First-principles data

compound, symmetry, system, functional, remark, result, experiment
Mo2S3Se, P3m1, +1.5% biaxial strain in the (0001) plane, PBEsol, -, hole mass (harmonic mean over directions) 0.706 m_e, -
Al₂GaP₃, P3m1, -, PET-OMat-S+D3(BJ) (machine-learned potential), -, volume 20.2 Å³ per atom, -
MnAl2Te4, Fmm2, -2.4% biaxial strain in the (001) plane, PBE, -, mean electron mass 0.60 electron masses, -
cubic perovskite TiPbO₃, -, initialized in Pm-3m symmetry, PBE, -, volume 12.5 Å³ per atom, "TiPbO3 (P4mm): volume = 12.67 Å³/atom (158 K, diffraction)"
WMo3, P2/m, "+2.4% uniaxial strain along [001], other dimensions held", r2SCAN, -, "density of states within about 0.2 eV of the Fermi level 0.514 states/eV per atom; mean Fermi velocity 7.521 10⁵ m/s; uniaxial stress, positive in tension 10.44 GPa", -
VFeBa₂O₆, Pmm2, under uniaxial strain of -1.6% in the [100] direction, PBEsol, -, "density of states within about 0.2 eV of the Fermi level 0.266 states/eV per atom; spin polarisation near the Fermi level -40.64 %; largest spin moment on one atom 3.168 μB; energy relative to the unstrained cell 1.920 meV/atom; uniaxial stress, positive in tension -3.217 GPa", -
AgLuOS, I4̄m2, -, RPBE, -, volume 18.7 Å³ per atom, -
SiGe, Cm, -2.4% uniaxial strain along [010], CHGNet 0.3.0 (machine-learned potential), -, volume 22.0 Å³ per atom, -
LiMnSeTe, Cm, -, PBEsol, -, volume 24.1 Å³ per atom, -
Mn₂P, P6̄2m, "spin-polarized, FM", WC, -, net moment 1.11 μB per atom, -
Al₄SbAs₃, Pmm2, -, HSE06@PBE, -, theoretical smallest direct gap 1.470 eV, -
Sn₂In₂O₇, Fd3̄m, 6 GPa, PBEsol, -, volume 11.9 Å³ per atom, -
VHfB₂, Pmn2₁, -, LDA, -, density of states within about 0.2 eV of the Fermi level 0.414 states/eV per atom, -
GeSiO₄, P2₁, -0.75% equibiaxial strain in (001), PET-MAD-S 1.6 (machine-learned potential), -, volume 14.3 Å³ per atom, -
Ag₂Na₃F₅, I4/mmm, -, SevenNet-l3i5 (machine-learned potential), -, energy of formation -2.06 eV per atom, -
Ni₂FeF₉, P3̄m1, -, PBE+U, -, largest spin moment on one atom 4.370 μB, -
SnSi2CGe2, P3m1, at 5 GPa, PBEsol, -, density of states within about 0.4 eV of the Fermi level 0.166 states/eV per atom, -
V₂TaNbO₈, Pmmm, -, PBE, -, theoretical band gap 0.00 eV, -
TaNbPb₂O₆, P4/mmm, -, PBEsol, -, density of states within about 0.2 eV of the Fermi level 0.414 states/eV per atom, -
GaIn₂LuO₆, R3, -, PBE, -, volume 12.6 Å³ per atom, -
MoTiNb₂O₈, Cm, -, LDA, not the ground state; doubtful: it includes the strain energy of another functional's geometry, energy of formation -2.73 eV per atom, -
Pd₂PtTi₃Ge₃, Amm2, -, AM05, doubtful: it includes the strain energy of another functional's geometry, energy of formation -0.76 eV per atom, -
SnGe₃O₈, Cmmm, "[010] axis strained by +2.4%, remaining dimensions unchanged", PBEsol, -, theoretical band gap 0.95 eV, -
MoWSe₂Te₂, P6̄m2, -, r2SCAN+D3(BJ), -, lowest optical phonon at the zone centre (negative if imaginary) 24.63 cm⁻¹, -
Pb3ZrTi2O9, P4mm, -3% biaxial strain in the (001) plane, PBEsol, -, lattice constant a 3.835 Å; lattice constant c 13.67 Å; density 7.870 g/cm³; mean distance to the nearest neighbour 2.019 Å; shortest distance from Pb to its first shell of neighbours 2.466 Å; longest distance from Pb to its first shell of neighbours 2.792 Å, -
AlIn₂P₂As, I4̄m2, -, PBE0@PBE, -, theoretical smallest direct gap 2.228 eV, -
LuYO₃, P3m1, "ε_biax = +3% in the (0001) plane, all other strains zero", LAK, -, mean electron mass 0.43 electron masses, -
Ti₂CN, P4/mmm, -, WC, -, density of states within about 0.2 eV of the Fermi level 0.319 states/eV per atom; mean Fermi velocity 5.932 10⁵ m/s, -
InZn₃, Pm3̄m, -, PBEsol, -, lowest optical phonon at the zone centre (negative if imaginary) 52.30 cm⁻¹, -
Ti₂SrBaO₆, P4/mmm, -, PBEsol, -, mean electron mass 0.55 electron masses, -
Pt₂IrPd₃Ge₃, Pm, -1.5% equibiaxial strain in (010), PBEsol, -, "density of states within about 0.2 eV of the Fermi level 0.320 states/eV per atom; mean in-plane stress, positive in tension -2.901 GPa", -
3R-AlCuO₂, -, -, PET-OMat-S (machine-learned potential), -, volume 10.2 Å³ per atom, volume = 10.04 Å³/atom (diffraction)